Simulation summary

* NiGaSn in No. 216, neutral interstitial O, supercell size: 24 atoms: r²SCAN+rVV10 N(E) within ~0.4 eV of EF 0.385 states/eV per atom
* MnO (manganese(II) oxide) in No. 166, substitutional Fe impurity at the Mn site, biaxial ε∥ = -3.6% on (0001), doping level 1/14: DFT (LDA) (remark: doubtful: it includes the strain energy of another functional's geometry) substitutional energy 0.97 eV
* Mg6GeO8 in No. 225: DFT (PBEsol) VRH shear modulus G 106.4 GPa, VRH Young's modulus 256.4 GPa, elastic tensor component C11 262.0 GPa, elastic tensor component C12 86.70 GPa, elastic tensor component C44 121.1 GPa, Poisson's ratio (Hill) 0.205
* TiAg2Al9 in No. 123, neutral vacant Al site (site 1 of 4), supercell size: 48 atoms: r²SCAN+D3(BJ) N(E) within ~0.4 eV of EF 0.376 states/eV per atom
* Zn3BiI3 in No. 6: DFT (r2SCAN) E_f -0.49 eV atom⁻¹
* W2B (ditungsten boride) in No. 140, (101) surface, 5.4 Å thin film: DFT (PBEsol) computed energy gap 0.00 eV; vs experiment: bulk W2B (I4/mcm): band gap 0 eV (a metal, no gap)
* Pt5PbSi in No. 123, substitutional Ga impurity at the Si site, 1-in-4 replacement: hybrid DFT (HSE06) N(E) within ~0.4 eV of EF 0.198 states/eV per atom
* SnPtTe2S2 in No. 2: r²SCAN+rVV10 hole eff. mass (directional harmonic avg.) 0.325 m_0, median photon energy hν for optical transitions 2.481 eV, mixing enthalpy with respect to C2/m SnPtTe4 and C2/m SnPtS4 45.99 meV atom⁻¹
* Sc2Ti2Ni7Pd5 in No. 121: DFT (LDA) computed energy gap 0.00 eV
* (001)-oriented orthorhombic CsO4I surface in No. 62, 21.6 Å thin film: r²SCAN+rVV10 VBM depth below vacuum 7.63 eV
* (100)-oriented Ag2Cu3 surface in No. 123, 9.7 Å thin film: DFT (r2SCAN) electron work function 4.27 eV
* (11-20)-oriented CuBiS2 surface in No. 166, 4.2 Å thin film: HLE16 electron affinity (EA) 3.97 eV
* Sn3P2Se6 in No. 147: WC mean atomic volume 26.4 A^3/atom
* CaRh3O4 in Pm-3n, neutral O vacancy, 32-atom cell: DFT (r2SCAN) average outward displacement of the defect's nearest neighbors -0.259 Å, largest displacement magnitude among host-lattice atoms 0.259 Å
* (11-20)-oriented V4GaGeC2 surface in No. 187, 7.3 Å thin film: r²SCAN+D3(BJ) electron work function 4.00 eV
* Na2TlNbO4 in I-42m, (100) surface, 14.7 Å film: DFT (PBEsol) average nearest-neighbour interatomic distance 2.066 Å, slab thickness d between the centres of the outermost atoms 13.67 Å, separation of the closest pair of atoms 1.816 Å
* VCo3Ni4 in No. 139: DFT (PBEsol) elastic tensor component C13 182.4 GPa, elastic tensor component C33 342.2 GPa, elastic tensor component C44 161.5 GPa, maximum site-projected spin moment 1.667 μB, Poisson's ratio (Hill) 0.286, aggregate compressional wave velocity VP 6.619 km/s
* (001)-oriented cubic chromium nitride surface, 18.2 Å thin film: PET-OMat-S (machine-learned potential) (remark: not the ground state) specific surface energy 0.82 J/m2
* ScZrPSe in R3m, (11-20) surface, 5.5 Å film: DFT (r2SCAN) electron work function 3.58 eV
* Zr2NbSe6, substitutional Te impurity at the Se site (next to 1 Nb and 2 Zr) in a sheet, 1-in-18 replacement: DFT (r2SCAN) electron work function 5.13 eV
* Pt2S3Se, Te substituting for S (site 1 of 3) in a sheet, 8.33% Te: hybrid DFT (HSE06) (remark: doubtful) electron affinity (EA) 4.09 eV
* PdCuAu3 in No. 8: EAM (force field) shear sound speed (polycrystalline) 1.487 km/s, Debye temperature from elastic constants 200.7 K
* Ge3Si5 in No. 115, neutral vacant Ge site (site 2 of 2), supercell size: 32 atoms: hybrid DFT (HSE06) computed gap between the highest occupied and lowest unoccupied levels 0.000 eV
* Ba2UMnO6 in Fm-3m: DFT (PBEsol) cell parameter a 8.359 Å, crystal density 7.546 g cm⁻³, average nearest-neighbour interatomic distance 2.261 Å, average distance d_avg from O to the 2 nearest atoms 2.090 Å; vs experiment: a = 8.52 Å (experimental value quoted from Galasso)